Simulation summary

Cr1 Mn3 Mo2 (R-3m, #166) (biaxially strained by +0.5% in the (0001) plane) was studied in PBEsol (remark: without LO-TO splitting), where its highest Γ-point phonon frequency equals 357 cm⁻¹. As2 Bi4 Se3 (P-3m1, #164) (uniaxial strain ε = -1% along [1-100]) was studied in r2SCAN+D3(BJ) (remark: without LO-TO splitting), where its highest Γ-point phonon frequency equals 181 cm⁻¹. Within PBEsol, ZnSnP2 (R3m) (remark: without LO-TO splitting) is found to have a highest Γ-point phonon frequency of 332 cm⁻¹. Cu1 Hf2 Ir1 (Fm-3m, #225) was studied in PET-OMat-S (machine-learned potential) (remark: without LO-TO splitting), where its highest Γ-point phonon frequency equals 136 cm⁻¹. W2MoSi6 (C222) was studied in PET-OMAD-S (machine-learned potential) (remark: without LO-TO splitting), where its highest Γ-point phonon frequency equals 410 cm⁻¹. 2H-SnS2 (P-3m1, #164) (biaxially strained by -0.8% in the (10-10) plane) was studied in r2SCAN+D3(BJ) (remark: without LO-TO splitting), where its highest Γ-point phonon frequency equals 347 cm⁻¹. In experiments on unstrained SnS2 (P-3m1), the highest zone-centre phonon is 339 cm⁻¹ (single crystal, room-temperature far-infrared reflectivity). Within PBEsol, Cd3 Hg1 S1 Te3 (P3m1, #156) (uniaxial strain ε = -1% along [11-20]) (remark: without LO-TO splitting) is found to have a highest Γ-point phonon frequency of 264 cm⁻¹. Within r2SCAN, Al1 Co2 Ni1 Pt2 (P4mm, #99) (remark: without LO-TO splitting) is found to have a highest Γ-point phonon frequency of 331 cm⁻¹. P2 Pt1 Sr1 (P2/m, #10) was studied in HISS (remark: without LO-TO splitting), where its highest Γ-point phonon frequency equals 446 cm⁻¹. Ba2 Bi1 In1 O6 (Fm-3m, #225) was studied in PBEsol (remark: without LO-TO splitting), where its highest Γ-point phonon frequency equals 688 cm⁻¹. As2 Na4 Zn1 (R-3m, #166) (biaxially strained by -2.4% in the (0001) plane) was studied in WC (remark: without LO-TO splitting), where its highest Γ-point phonon frequency equals 342 cm⁻¹. Li1 Mg1 Na1 Te2 (P3m1, #156) was studied in PET-MAD-S 1.6 (machine-learned potential) (remark: without LO-TO splitting), where its highest Γ-point phonon frequency equals 314 cm⁻¹. Within PBEsol, Be1 Cu2 S3 Se1 Sn1 (P1, #1) (at 10 gigapascals) (remark: without LO-TO splitting) is found to have a highest Γ-point phonon frequency of 620 cm⁻¹. Within PBEsol, Ti5AlC2 (P-6m2) (remark: without LO-TO splitting) is found to have a highest Γ-point phonon frequency of 651 cm⁻¹. Within SevenNet-l3i5 (machine-learned potential), In1 N4 Sc1 Y2 (Cmmm, #65) (uniaxial strain ε = -2% along [010]) (remark: without LO-TO splitting) is found to have a highest Γ-point phonon frequency of 590 cm⁻¹. Within PBEsol, Al2 Ni1 Ti1 (Cmcm, #63) (remark: without LO-TO splitting) is found to have a highest Γ-point phonon frequency of 415 cm⁻¹. O1 Sc6 (P-31m, #162) (uniaxial strain ε = -1.5% along [0001]) was studied in HSE06 (remark: without LO-TO splitting), where its highest Γ-point phonon frequency equals 346 cm⁻¹. Within PBEsol, Ca1 Ga4 P4 S1 (R3m, #160) (remark: without LO-TO splitting) is found to have a highest Γ-point phonon frequency of 382 cm⁻¹. Within rVV10, Mo2 Pt2 Se7 Te1 (P3m1, #156) (remark: without LO-TO splitting) is found to have a highest Γ-point phonon frequency of 246 cm⁻¹. Within PBEsol, Au1 Ga1 (P63/mmc, #194) (remark: without LO-TO splitting) is found to have a highest Γ-point phonon frequency of 161 cm⁻¹. Within rVV10, Sn2 Te6 Ti1 (R-3, #148) (remark: doubtful: it relaxed to a cell whose proportions differ from the given one's by over 8%; without LO-TO splitting) is found to have a highest Γ-point phonon frequency of 216 cm⁻¹. Within MACE-MPA-0 (machine-learned potential), Cs2RbBr3 (P-3m1) (remark: without LO-TO splitting) is found to have a highest Γ-point phonon frequency of 99 cm⁻¹. Within r2SCAN, Ac1 Br2 I1 (Cmcm, #63) (uniaxial strain ε = +1% along [010]) (remark: without LO-TO splitting) is found to have a highest Γ-point phonon frequency of 145 cm⁻¹. Within PBEsol, MgCd2S3 (P3m1) (-1% biaxial strain in the (0001) plane) (remark: without LO-TO splitting) is found to have a highest Γ-point phonon frequency of 373 cm⁻¹.